At the PET-MAD-S 1.6+D3(BJ) (machine-learned potential) level, AuCs3I2 in I4/mmm shows a softest optical mode frequency at q = 0 (negative if unstable) of 15.29 cm⁻¹. At the HSE level, cesium bromodichloride (CsBrCl2) in R-3m shows a K_0 of 10 GPa. At the HSE level, BaMgSe4Zr in P4/nbm (+2.4% biaxial strain in the (001) plane, other dimensions held) shows a calculated E_g (direct) of 3.486 eV, a strain-induced change in total energy of 5.852 meV per atom and an average in-plane stress (tensile positive) of 1.131 GPa. According to HISS, CuLaRhY in Amm2 has an average DOS within approximately ±0.2 eV of the Fermi level of 0.521 states/eV per atom and an average v_F of 4.965 10⁵ m/s. According to GGA-PBEsol, Al2Mg6Sr in P4/mmm has an average DOS within approximately ±0.2 eV of the Fermi level of 0.390 states/eV per atom, a G_VRH of 21.34 GPa, a Young's modulus (Voigt–Reuss–Hill average) of 54.22 GPa, a single-crystal elastic constant C11 of 65.00 GPa, a single-crystal elastic constant C12 of 19.45 GPa and a single-crystal elastic constant C13 of 34.02 GPa. At the LDA level, InSbTe3 in Cmc21 shows an E_form of -0.19 eV per atom. At the r²SCAN level, AlAsSeZn in R3m (-0.5% biaxial strain in the (0001) plane) shows a volume per atom of 22.6 Å³ per atom. According to r²SCAN, FeMgPt2 in P4/mmm (-0.5% biaxial strain in the (001) plane) has a volume per atom of 14.6 Å³ per atom. At the r2SCAN+rVV10 level, ZrTiB4 in P6/mmm shows a volume per atom of 9.4 Å³ per atom. At the HSE level, ordered Ta0.5Nb0.5N in P31m (remark: doubtful) shows an average DOS within approximately ±0.4 eV of the Fermi level of 0.072 states/eV per atom. At the r²SCAN level, La2RuSe in R-3m shows an E_form of -1.11 eV per atom. According to r²SCAN, AlGaIn2O6 in P-6m2 (+1.6% biaxial strain in the (0001) plane) (remark: without LO-TO splitting) has a highest Γ-point phonon frequency of 754 cm⁻¹. At the GGA-PBEsol level, WPt2 in Immm (-2.25% uniaxial strain along [100], other dimensions held) shows an average DOS within approximately ±0.2 eV of the Fermi level of 0.529 states/eV per atom, an average v_F of 5.978 10⁵ m/s, a strain-induced change in total energy of 13.82 meV per atom and a uniaxial normal stress (compression negative) of -13.98 GPa. At the N12 level, Hf2ZnGa in Amm2 shows an average DOS within approximately ±0.2 eV of the Fermi level of 0.712 states/eV per atom and an average v_F of 4.233 10⁵ m/s. According to r2SCAN+D3(BJ), aluminium monotelluride (AlTe) in R3m (at 6 GPa) has a calculated E_g (direct) of 2.496 eV. At the r²SCAN level, AlBaPdSi2 in I-4m2 (on the lattice of CaPdAlSi2) shows a mean nearest-neighbour (NN) spacing of 2.605 Å and a mean Ba-site bond distance (CN = 16) of 3.235 Å. According to AM05, alpha-dilithium oxide (+0.8% biaxial strain in the (110) plane) has a static dielectric constant of 7.8. Experimentally, unstrained Li2O (Fm-3m) has a static permittivity of 6 (at 7-15 GHz, before irradiation, microwave cavity perturbation). At the GGA-PBEsol level, GeLa2O6Ti in R-3 shows a calculated E_g (direct) of 1.136 eV. At the PET-OMAD-S+D3(BJ) (machine-learned potential) level, Cd2Hg2Se3Te in Pm (+1.5% biaxial strain in the (100) plane, other dimensions held) (remark: without LO-TO splitting) shows a highest Γ-point phonon frequency of 188 cm⁻¹. At the r²SCAN level, β-CCuNS in P6_3mc shows a softest optical mode frequency at q = 0 (negative if unstable) of 30.87 cm⁻¹. At the TM level, 4H-metallic silver (-1.2% uniaxial strain along [11-20]) shows an average DOS within approximately ±0.2 eV of the Fermi level of 0.275 states/eV per atom, an average v_F of 13.44 10⁵ m/s and a uniaxial normal stress (compression negative) of -1.376 GPa. At the r2SCAN+D3(BJ) level, Hf2SnS4TeSe in Cm (+1.12% shear strain between [100] and [010]) shows a mean nearest-neighbour (NN) spacing of 2.572 Å, a distance from tellurium to the closest atom in its first coordination shell of 2.890 Å and a distance from Te to its farthest first-shell neighbor of 2.985 Å. At the HISS+SOC level, Cl2Hg3Te2 in I2_13 shows a calculated band-gap energy of 3.12 eV. As measured, Cl2Hg3Te2 (I213) has a band gap of 2.63 eV (295 K, absorption edge). At the GGA-PBEsol level, GeHgNa2Se4 in I-42m shows a softest optical mode frequency at q = 0 (negative if unstable) of 32.42 cm⁻¹. According to PET-OMat-S (machine-learned potential), distrontium copper trioxide (Sr2CuO3) in Immm has a softest optical mode frequency at q = 0 (negative if unstable) of 113.2 cm⁻¹. According to HSE, Zn2ZrN2 in P-3m1 has a softest optical mode frequency at q = 0 (negative if unstable) of 47.09 cm⁻¹. According to r²SCAN, AgO6Y3 in P2/m has an effective mass of electrons of 1.12 m_0. According to PET-MAD-S 1.6 (machine-learned potential), strontium hexafluorogermanate (SrGeF6) in R-3 has an E_form of -3.33 eV per atom. According to mTASK, Au2CsO4Rb in Amm2 has a calculated band-gap energy of 2.48 eV. At the HSE06+D3(BJ) level, In2Ga2Se3Te in R3m shows a calculated band-gap energy of 1.15 eV. At the r²SCAN level, CaSeTe3Zn3 in R3m (+1.6% biaxial strain in the (0001) plane) shows a lattice parameter along the a axis of 4.453 Å, a lattice parameter c of 43.23 Å, a ρ_calc of 4.684 g/cm^3, a mean nearest-neighbour (NN) spacing of 2.628 Å, a distance from zinc to the closest atom in its first coordination shell of 2.467 Å and a distance from Zn to its farthest first-shell neighbor of 2.708 Å. According to evGW@r2SCAN, Al2TeSe in R3m has a calculated band-gap energy of 2.06 eV.